Within rev-vdW-DF2, beta-NbPt3 is found to have a volume of 15.7 Å³/atom. As measured, it has a volume of 15.35 Å³/atom (diffraction).

rhombohedral Ca2N (calcium nitride) (R-3m) was studied in LDA, where its volume equals 22.2 Å³/atom. When Ca2N (R-3m) is measured, the volume is 24.02 Å³/atom (298 K, diffraction).

perovskite NaOsO3 was studied in PBE+D3, where its volume equals 10.9 Å³/atom.

orthorhombic Tl2Cu2SnS4 (thallium copper tin sulfide) (Ibam) was studied in vdW-DF-cx, where its volume equals 22.1 Å³/atom. In the lab, it shows a volume of 22.58 Å³/atom (175 K, diffraction).